{"formula": "BaTbMn2O6", "sg": "P2_1/c", "xc": "r²SCAN+U", "average volume per atom [Å3/atom]": 12}
{"formula": "Sr2ZnSn3", "sg": "P6_3/mmc", "xc": "r2SCAN", "average volume per atom [Å3/atom]": 30}
{"formula": "Na2PbP2O7", "sg": "P-1", "xc": "r2SCAN", "average volume per atom [Å3/atom]": 13, "experiment": "volume = 13.46 Å³/atom (diffraction)"}
{"formula": "La4CTe2S", "sg": "P2/m", "xc": "r²SCAN+rVV10", "average volume per atom [Å3/atom]": 28}
{"formula": "TaSeBr", "sg": "C2/m", "xc": "r²SCAN+rVV10", "average volume per atom [Å3/atom]": 23}
{"formula": "C2H8I3N", "sg": "Pccn", "xc": "r²SCAN+rVV10", "average volume per atom [Å3/atom]": 16}
{"formula": "SrCa3Pd", "sg": "Pm-3m", "xc": "r2SCAN", "average volume per atom [Å3/atom]": 38}
{"formula": "Ca2Zn2GeSi", "sg": "P-6m2", "xc": "r2SCAN", "average volume per atom [Å3/atom]": 21}
{"formula": "Mo3Cr5", "sg": "Cmmm", "xc": "r2SCAN", "average volume per atom [Å3/atom]": 14}
{"formula": "LaCu4", "sg": "I-4m2", "xc": "r2SCAN", "average volume per atom [Å3/atom]": 17, "experiment": "volume = 16.92 Å³/atom (diffraction)"}
{"formula": "Ce(AsO4)F", "sg": "Pnma", "xc": "r2SCAN", "average volume per atom [Å3/atom]": 15, "experiment": "volume = 14.33 Å³/atom (120 K, diffraction)"}
{"formula": "ZrNi4Sn", "sg": "F-43m", "xc": "r2SCAN", "average volume per atom [Å3/atom]": 14}